Calculated properties

When Ni7Al2Si2 (P-6m2) is calculated with DFT-PBEsol, the atomic volume is 12 Å^3/atom.
We ran PBE+U on MgNi2B2O6 (Pnnm) and found that its atomic volume is 9 Å^3/atom.
When TaNb4N5 (C2/m) is calculated with DFT-PBEsol, the atomic volume is 11 Å^3/atom.
We ran Stillinger-Weber (force field) on Cd2SSe (P-4m2) (uniaxial strain ∥ [100]: -1%) and found that its atomic volume is 26 Å^3/atom.
We ran DFT (LDA) on Cr2Se3 (R-3) and found that its atomic volume is 17 Å^3/atom. Experimentally, it has a volume of 19.49 Å³/atom (diffraction).
We ran DFT-PBE on Sn2ZnSeTe2 (P3m1) and found that its atomic volume is 31 Å^3/atom.
We ran DFT (r2SCAN) on zinc-blende CdTe (F-43m) (-2.4% uniaxial strain along [110]) and found that its atomic volume is 35 Å^3/atom. Experimentally, unstrained CdTe (F-43m) has a volume of 34.01 Å³/atom (diffraction).
We ran DFT-PBEsol on InGaN2 (P-4m2) (uniaxial strain ∥ [001]: +4.5%) and found that its atomic volume is 13 Å^3/atom.
We ran DFT-PBE on GaSbSe3 (Immm) and found that its atomic volume is 25 Å^3/atom.
We ran PET-OMAD-S (machine-learned potential) on Hf5CN4 (R-3m) (+1% equibiaxial strain in (0001)) and found that its atomic volume is 12 Å^3/atom.
When NbWTi2O8 (Immm) (+1.5% uniaxial strain along [100]) is calculated with DFT-PBEsol, the atomic volume is 11 Å^3/atom.
We ran DFT (r2SCAN) on Rb3Ag3Bi2 (P-6m2) and found that its atomic volume is 36 Å^3/atom.
When WN (C2/m) is calculated with DFT-PBEsol, the atomic volume is 11 Å^3/atom. As measured, WN (P-6m2) has a volume of 10.23 Å³/atom (diffraction).
We ran PET-OMAD-S (machine-learned potential) on Hg5SeTe4 (R3m) and found that its atomic volume is 33 Å^3/atom.
We ran PET-OMat-S (machine-learned potential) on MgHg3Ge2Se8 (C2) and found that its atomic volume is 28 Å^3/atom.
We ran DFT-PBEsol on LuLaIr6B4 (P6/mmm) and found that its atomic volume is 13 Å^3/atom.
We ran GFN1-xTB (tight binding) on Ga4P2AsSb (Pmm2) and found that its atomic volume is 24 Å^3/atom.
When cubic Cs3AlF6 is calculated with DFT-PBEsol, the atomic volume is 20 Å^3/atom. In experiments on it, the volume is 20.26 Å³/atom (diffraction).
When B4N3P (P-6m2) is calculated with r2SCAN+D3(BJ), the atomic volume is 11 Å^3/atom.
We ran DFT-PBEsol on GaAlNP (Pmm2) and found that its atomic volume is 15 Å^3/atom.
We ran DFT-PBEsol on CuGaSSe (Cc) and found that its atomic volume is 20 Å^3/atom.
When B20 CoSi (+1.6% equibiaxial strain in (111)) is calculated with DFT-PBEsol, the atomic volume is 11 Å^3/atom.
We ran DFT (LDA) on NaZn2Ga2 (I4/mmm) and found that its atomic volume is 18 Å^3/atom.
We ran DFT (r2SCAN) on Sn4SSe3 (P4/mmm) and found that its atomic volume is 27 Å^3/atom.